| formula | symmetry | system | method | mean atomic volume [Å³ per atom] | observed |
|---|---|---|---|---|---|
| Ag2CuAl | P2/m, #10 | - | PET-MAD-S 1.6 (machine-learned potential) | 15.2 | - |
| strontium gallium tantalate | P4/mcc, #124 | - | PBEsol | 12.3 | Sr2GaTaO6 (I4/m): volume 12.27 Å³/atom (298 K, diffraction) |
| vanadium(IV) oxide | I41/amd, #141 | - | MACE-MPA-0 (machine-learned potential) | 11.6 | VO2 (P21/c): volume 9.79 Å³/atom (diffraction) |
| YSc4InN6 | Cm, #8 | - | r²SCAN+rVV10 | 12.2 | - |
| B2NAs | Amm2, #38 | - | PBE+D3(BJ) | 12.7 | - |
| Ti3Mo2Cu5 | P3m1, #156 | - | PBEsol | 13.8 | - |
| WC-type tantalum monocarbide | - | - | PET-OMat-S (machine-learned potential) | 11.6 | TaC (Fm-3m): volume 11.04 Å³/atom (diffraction) |
| Ga7P6As | Imm2, #44 | +2% uniaxial strain along [100] | MACE-MPA-0 (machine-learned potential) | 21.4 | - |
| Cd4Te3Se | P-43m | - | revPBE+D3(BJ) | 32.8 | - |
| Pb2SbBr | P3m1, #156 | +1.5% biaxial strain in the (0001) plane | PBE | 39.9 | - |
| L12 ZnPt3 | - | - | MACE-MPA-0 (machine-learned potential) | 15.1 | volume 14.75 Å³/atom (diffraction) |
| α-quartz germanium oxide | P3221, #154 | - | SevenNet-l3i5+D3(BJ) (machine-learned potential) | 13.8 | volume 13.54 Å³/atom (298 K, diffraction) |